DFT results

Calculations on Ti5Ga3 (space group Cmmm) with PET-OMAD-S (machine-learned potential) yield a cell volume per atom of 15.5 A^3/atom. Measurements on Ti5Ga3 (P63/mcm) find a volume of 16.55 Å³/atom (diffraction). Calculations on Ge2H8N2 (space group P21/c) (at 2 GPa) with rVV10 yield a cell volume per atom of 9.6 A^3/atom. With PBEsol, we obtain for CsY5S8 (space group C2/m) ((001) biaxial strain, ε = -3.6%) a cell volume per atom of 25.3 A^3/atom. Calculations on TaTiCo3Cu (space group R3m) (+1.6% uniaxial strain along [0001]) with PBEsol yield a cell volume per atom of 12.3 A^3/atom. Calculations on TiTa2NbS8 (space group P2/m) with HISS yield a calculated bandgap energy of 0.00 eV. With HSE06, we obtain for PbGe4O9 (space group C2) a compression modulus of 113 GPa. Calculations on Fe5PtCoNi3 (space group P4mm) ((001) biaxial strain, ε = +0.8%) with MGGAC yield a magnetic moment of 1.91 μB per atom. Calculations on ZrSiS4 (space group I41/amd) with HSE06 yield a calculated minimum direct energy gap of 2.710 eV. With HSE06, we obtain for TiMo4Ge3 (space group I4/mmm) (using the TiRu4Ge3 cell parameters) a c33 of 377.0 GPa, a c44 of 165.0 GPa, a VRH Poisson's ratio of 0.375, a speed of sound (longitudinal, polycrystalline) of 6.589 km s⁻¹, a polycrystalline shear wave velocity of 2.948 km s⁻¹ and a θ_D from the mean sound velocity of 415.9 K. With GW (G₀W₀@r2SCAN), we obtain for ordered Si0.5Ge0.5 (space group P3m1) a calculated minimum direct energy gap of 1.475 eV. Calculations on Au2ScAsSe4 (space group I-4) with PBEsol yield a calculated bandgap energy of 0.59 eV. With PET-OMat-S (machine-learned potential), we obtain for SbP3N4 (space group Cm) (remark: without LO-TO splitting) a highest-frequency Γ mode without LO–TO splitting of 1028 cm-1. With r2SCAN+rVV10, we obtain for Sn2PtS3Se3 (space group P3m1) a calculated minimum direct energy gap of 1.466 eV. Calculations on Lu3NiGa2Al3 (space group P-62m) with r2SCAN yield a cell volume per atom of 18.3 A^3/atom. Calculations on LaY4AlO9 (space group Cm) with SCAN (remark: doubtful) yield a directional harmonic mean hole mass ⟨1/m_h*⟩⁻¹ of 1.935 m0. Calculations on CaMgAg2Au3 (space group C2) with PBEsol yield an E_form of -0.45 eV atom⁻¹.